Calculated properties

C4H7I2NSe2 (Cc) by DFT (PBEsol) (remark: doubtful) => electron band mass 3.20 m_e
Sc5RhAu4 intermetallic (No. 123) by HSE06 hybrid DFT (remark: doubtful: it includes the strain energy of another functional's geometry) => formation energy -0.9 eV atom⁻¹
TiNi intermetallic (No. 129) by r2SCAN meta-GGA => formation energy -0.3 eV atom⁻¹; vs measured: TiNi (CsCl type, Pm-3m): formation enthalpy = -15.9 kcal/mol (298 K)
Ti4AlSnC2 (P-6m2), on the lattice of Ti4AlGeC2 by LAK => calculated energy band gap 0.0 eV
Cu3AsS4 (No. 215) by DFT (PBEsol) => volume per atom 17 Å³ per atom; vs measured: Cu3AsS4 (Pmn21): volume = 18.27 Å³/atom (diffraction)
MgZrRhIn intermetallic (No. 216) by r2SCAN meta-GGA => formation energy -0.5 eV atom⁻¹
ordered In0.6Al0.4As (No. 12) by PET-OMat-S (machine-learned potential) => formation energy -0.1 eV atom⁻¹
ordered In0.625Al0.125Ga0.25P0.125As0.875 (No. 6), -4.5% (100) biaxial strain by HSE06 hybrid DFT => volume per atom 24 Å³ per atom
Pb3Mg3SSe5 (No. 156) by SevenNet-0 (machine-learned potential) => volume per atom 25 Å³ per atom
MnPd5Sb (manganese palladium antimonide) (No. 123) by DFT (PBEsol) => elastic stiffness coefficient c44 86.31 GPa, Poisson's ratio from the Hill-averaged bulk and shear moduli 0.332, longitudinal sound velocity v_l (polycrystalline) 4.846 km s⁻¹, polycrystalline shear wave velocity 2.431 km s⁻¹, Debye temperature from elastic constants 320.9 K
Ti2RuC (P63/mmc) by RPA@r²SCAN (remark: doubtful: it includes the strain energy of another functional's geometry) => formation energy -0.6 eV atom⁻¹
ordered Ga0.875Al0.125Te0.375Se0.625 (No. 156) by MACE-MPA-0+D3(BJ) (machine-learned potential) => B_0 34 GPa
HfZrMoTiO8 (P222) by r2SCAN meta-GGA => net spin moment 0.2 μB per atom
NiTa2H12 (nickel tantalum hydride) (No. 2) by rVV10 => Debye temperature from elastic constants 438.2 K
Rb2Sn2SbBi (No. 156) by r2SCAN meta-GGA (remark: doubtful: the gap is so narrow that the bands may be inverted) => hole conductivity effective mass (directional harmonic mean) 0.231 m_e
Sc2In3AlN6 (scandium indium aluminum nitride) (No. 156) by r2SCAN meta-GGA => B_0 206 GPa